Calculated properties

Q: What does r2SCAN give for tetragonal TlInTe2 (space group I4/mcm)?
A: The mean atomic volume is 34.1 Å^3/atom.
When it is measured, the volume is 32.28 Å³/atom (diffraction).

Q: What does PBE+U give for cubic BaTiO3 (space group Pm-3m)?
A: The energy relative to the R3m phase is 3.39 meV/atom.

Q: What does PBE give for Cr6Ru4Ni2B (space group Fd-3m, #227)?
A: The mean atomic volume is 12.3 Å^3/atom.

Task: estimate the MACE-MPA-0 (machine-learned potential) result for Ruddlesden–Popper Sr3Ti2O7 (space group I4/mmm, #139).
Answer: mean atomic volume 13.3 Å^3/atom
Experiment gives it a volume of 12.92 Å³/atom (diffraction).

Task: estimate the PBE result for ErCoGa (space group Pnma).
Answer: mean atomic volume 17.3 Å^3/atom
Measurements on it find a volume of 17.64 Å³/atom (diffraction).

Q: What does MACE-MPA-0 (machine-learned potential) give for MgGa2P2 (space group R-3m, #166)?
A: The elastic stiffness constant C44 is 26.89 GPa.

Task: estimate the r2SCAN result for Hf2ZrTiO8 (space group P-42m, #111).
Answer: a 5.039 angstrom, unit cell dimension c 5.062 angstrom, mass per unit volume 8.063 g/cc, avg. NN distance rNN 1.992 angstrom, minimum first-shell coordination distance d_min of Zr 2.115 angstrom and longest Zr bond length in the first coordination shell 2.305 angstrom

Q: What does r2SCAN give for TaVP2 (space group P4/mmm) (remark: not the ground state; doubtful)?
A: The mean atomic volume is 15.9 Å^3/atom.

Q: What does PBE give for Hf2CSi (space group R-3m, #166) (+2% biaxial strain parallel to (0001))?
A: The a is 3.362 angstrom, the unit cell dimension c is 19.54 angstrom, the mass per unit volume is 10.34 g/cc, the avg. NN distance rNN is 2.429 angstrom, the minimum first-shell coordination distance d_min of Si is 2.794 angstrom and the longest Si bond length in the first coordination shell is 2.794 angstrom.

Q: What does PBEsol give for TiO2 (space group P42/nmc, #137)?
A: The lowest ω_opt(Γ) (< 0 if imaginary) is -102.0 cm⁻¹, the direction-averaged optical dielectric constant is 8.085, the direction-averaged n(0) is 2.844 and the birefringence n∥ − n⊥ relative to the optic axis is -0.447.
Experiment gives TiO2 (phase not stated) a refractive index of 2.5 (powder) and a size of the birefringence of 0.287 (single crystal). Experiment gives TiO2 (rutile, P42/mnm) an electronic permittivity of 7.37 (weighted mean over directions).

Task: estimate the PBEsol result for α-Zn3P2 (space group P42/nmc) (+1% biaxial strain in the (001) plane).
Answer: a 8.062 angstrom, unit cell dimension c 11.10 angstrom, mass per unit volume 4.754 g/cc, avg. NN distance rNN 2.349 angstrom, minimum first-shell coordination distance d_min of P 2.321 angstrom and longest P bond length in the first coordination shell 2.559 angstrom
Experimentally, unstrained Zn3P2 (P42/nmc) has a density of 4.485 g/cm³ (300 K, pycnometry). Experimentally, unstrained Zn3P2 (tetragonal, P42/nmc) has a = 8.097, c = 11.45 Å.

Task: estimate the PBE+D3(BJ) result for AgSnTeSe (space group R3m) (remark: doubtful).
Answer: mean density of states in a window of roughly ±0.2 eV centred on EF 0.295 states/eV per atom

Task: estimate the PBE result for SnSiO4 (space group Cmmm) (+2.4% biaxial strain in the (001) plane, other dimensions held).
Answer: calculated band gap 1.28 eV

Q: What does SCAN give for rock-salt VN?
A: The mean atomic volume is 8.7 Å^3/atom.
When it is measured, the volume is 8.79 Å³/atom (diffraction).

Task: estimate the r2SCAN result for RbAu (space group Pm-3m, #221) (-3% biaxial strain parallel to (001)).
Answer: E_strained − E_unstrained 5.338 meV/atom and average in-plane normal stress (+ tensile, − compressive) -0.799 GPa

Task: estimate the PBE result for Sr2InPS6 (space group Pmm2, #25) (remark: doubtful: it includes the strain energy of another functional's geometry).
Answer: formation energy -0.93 eV/atom

Task: estimate the MACE-MPA-0 (machine-learned potential) result for HfZrTiS6 (space group P3m1, #156).
Answer: shear modulus (VRH average) 53.34 GPa, polycrystalline Young's modulus (Hill) 134.6 GPa, elastic stiffness constant C11 254.4 GPa, elastic stiffness constant C12 54.49 GPa, elastic stiffness constant C13 22.83 GPa and elastic stiffness constant C33 165.8 GPa

Task: estimate the PBE+D3(BJ) result for NbWS4 (space group Cm, #8) (+1.6% axial strain in the [001] direction).
Answer: mean density of states in a window of roughly ±0.2 eV centred on EF 0.446 states/eV per atom, E_strained − E_unstrained 2.511 meV/atom and σ_uniaxial (tensile > 0) 3.148 GPa

Q: What does HSEsol give for Al4TeSeS2 (space group P3m1) (on the lattice of Ga4TeSeS2)?
A: The calculated smallest direct gap is 1.928 eV.

Task: estimate the PBE+D3(BJ) result for α-quartz SiO2 (space group P3221) (remark: doubtful: it includes the strain energy of another functional's geometry).
Answer: formation energy -2.63 eV/atom
As measured, it has a formation enthalpy of -910.9 kJ/mol (298 K, Kubaschewski thermochemical tables).

Q: What does SevenNet-0 (machine-learned potential) give for Pt2BeGe (space group Fm-3m, #225)?
A: The formation energy is -0.33 eV/atom.

Task: estimate the PBEsol result for MgZnO2 (space group Pm, #6).
Answer: a 5.633 angstrom, b-axis length 3.268 angstrom, unit cell dimension c 10.31 angstrom, mass per unit volume 4.260 g/cc, avg. NN distance rNN 1.969 angstrom and lattice angle β of the conventional cell 90.01 °

Task: estimate the r2SCAN result for NbW2Ga6 (space group C222).
Answer: mean density of states in a window of roughly ±0.2 eV centred on EF 0.565 states/eV per atom

Q: What does PBEsol give for Pb8S7Se (space group P2/m) (+0.75% biaxial strain in the (001) plane)?
A: The mean atomic volume is 26.2 Å^3/atom.